[r²SCAN] monoclinic Ba₂BiTaO₆: V/N = 16 A^3/atom
[r²SCAN] NiWO₄ (space group P2/c), +4.5% uniaxial deformation along [010]: V/N = 11 A^3/atom; vs experimental value: unstrained NiWO4 (P2/c): volume 10.65 Å³/atom (diffraction)